Simulation summary

## strontium copper oxychloride in I4/mmm, No. 139
r2SCAN+rVV10 results
cohesive energy per atom: 4.79 eV atom⁻¹

## calcium metaniobate in Pbcn, No. 60
r2SCAN+D4 results
formation energy per atom: -3.2 eV atom⁻¹
experiment: formation enthalpy = -2664 kJ/mol (powder, 298.15 K)

## orthorhombic gadolinium aluminate
r2SCAN meta-GGA results
average volume per atom: 10 Å³ per atom
experiment: volume = 10.38 Å³/atom (295 K, diffraction)

## A15 vanadium-gallium in Pm-3n, No. 223
DFT (PBEsol) results
a-axis length: 4.722 Å
experiment: a = 4.826 Å